Task: estimate the MACE-MPA-0 (machine-learned potential) result for CaSn3 (Pm-3m, No. 221).
Answer: heat of formation -0.4 eV atom⁻¹
In the lab, it shows a formation enthalpy of -180 kJ/mol.

Q: What does rVV10 give for BiAsTe3 (R3m, No. 160)?
A: The heat of formation is -0.1 eV atom⁻¹.

Q: What does GGA-PBEsol give for NiPd3Ge4 (Pm, No. 6)?
A: The heat of formation is -0.5 eV atom⁻¹.

Q: What does PET-MAD-S 1.6 (machine-learned potential) give for Nb2ZrTaW4Si4 (Amm2, No. 38)?
A: The heat of formation is -0.4 eV atom⁻¹.

Q: What does PET-OMat-S (machine-learned potential) give for TiRhP (Pnma, No. 62)?
A: The heat of formation is -1.1 eV atom⁻¹.

Task: estimate the r²SCAN+rVV10 result for Ca2Pd3Ga (R-3m).
Answer: heat of formation -0.8 eV atom⁻¹

Q: What does BEEF-vdW give for Ta2Si3 (C2/m, No. 12) (remark: doubtful: it includes the strain energy of another functional's geometry)?
A: The heat of formation is -0.3 eV atom⁻¹.

Q: What does HSE give for MnCoGe (P63/mmc, No. 194) (remark: doubtful: it includes the strain energy of another functional's geometry)?
A: The heat of formation is -0.1 eV atom⁻¹.

Task: estimate the OFR2 result for PrPd2In (Fm-3m).
Answer: heat of formation -0.7 eV atom⁻¹

Q: What does GGA-PBEsol give for Cd3Zn4Te7 (Cm, No. 8)?
A: The heat of formation is -0.4 eV atom⁻¹.

Q: What does r²SCAN give for TiO2 (P6222, No. 180) (initial structure: P6222)?
A: The heat of formation is -3.2 eV atom⁻¹.
As measured, TiO2 (P42/mnm) has a formation enthalpy of -943.9 kJ/mol, or -3.261 eV/atom (298 K, CODATA review of thermochemical data).

Q: What does SevenNet-0 (machine-learned potential) give for AgCdPS4 (I-4)?
A: The heat of formation is -0.3 eV atom⁻¹.

Q: What does HSE give for SrNiF6 (R-3, No. 148)?
A: The heat of formation is -2.5 eV atom⁻¹.

Task: estimate the GGA-PBEsol result for ScInSn (Cmcm, No. 63).
Answer: heat of formation -0.5 eV atom⁻¹

Q: What does PET-OMAD-S (machine-learned potential) give for Na2AgBiS4 (P4/n) (P-4 order with 33% unlike pairs)?
A: The heat of formation is -0.5 eV atom⁻¹.

Task: estimate the MS-PBEl result for Ti3VC2P2 (P-3m1, No. 164) (remark: doubtful: it includes the strain energy of another functional's geometry).
Answer: heat of formation -1.0 eV atom⁻¹

Q: What does SevenNet-l3i5 (machine-learned potential) give for TlSrF3 (Pm-3m, No. 221)?
A: The heat of formation is -3.0 eV atom⁻¹.

Q: What does AM05 give for Pt2Ge3 (P63/mmc, No. 194)?
A: The heat of formation is -0.4 eV atom⁻¹.

Task: estimate the MS-B86bl result for Hf3Co2Ni3 (P-62m, No. 189).
Answer: heat of formation -0.4 eV atom⁻¹

Q: What does RPA@r²SCAN give for KS3 (C2) (remark: doubtful: it includes the strain energy of another functional's geometry)?
A: The heat of formation is -0.7 eV atom⁻¹.

Q: What does LDA give for HgPbSe (P3m1) (remark: doubtful: it includes the strain energy of another functional's geometry)?
A: The heat of formation is -0.2 eV atom⁻¹.

Q: What does GGA-PBEsol give for Sr2ZnAsSb (Cmc21, No. 36)?
A: The heat of formation is -0.9 eV atom⁻¹.

Task: estimate the vdW-DF-cx result for ZrNiSb (Cmcm) (remark: doubtful: it includes the strain energy of another functional's geometry).
Answer: heat of formation -0.4 eV atom⁻¹

Task: estimate the r²SCAN result for K2RuH6 (P-3m1).
Answer: heat of formation 0.0 eV atom⁻¹

Task: estimate the LDA result for Ti5CN4 (R-3m, No. 166).
Answer: heat of formation -2.0 eV atom⁻¹

Q: What does GGA-PBEsol give for Au4MnGa (Cmmm, No. 65)?
A: The heat of formation is -0.1 eV atom⁻¹.

Q: What does HSE06+D3(BJ) give for Sn3S5Te (P31m, No. 157) (remark: doubtful: it includes the strain energy of another functional's geometry)?
A: The heat of formation is -0.5 eV atom⁻¹.

Q: What does r²SCAN give for ZrNi2Si (P63/mmc, No. 194)?
A: The heat of formation is -0.8 eV atom⁻¹.

Q: What does HSE give for Ti3W3C4 (P3m1, No. 156)?
A: The heat of formation is -0.2 eV atom⁻¹.

Task: estimate the r²SCAN result for In2Ga2GeO8 (C2/m, No. 12).
Answer: heat of formation -1.9 eV atom⁻¹

Task: estimate the LAK result for HfTa2C (Cmcm, No. 63) (remark: doubtful: it includes the strain energy of another functional's geometry).
Answer: heat of formation -0.3 eV atom⁻¹

Task: estimate the r²SCAN result for Cu2ZnGeSe4 (Ama2).
Answer: heat of formation -0.4 eV atom⁻¹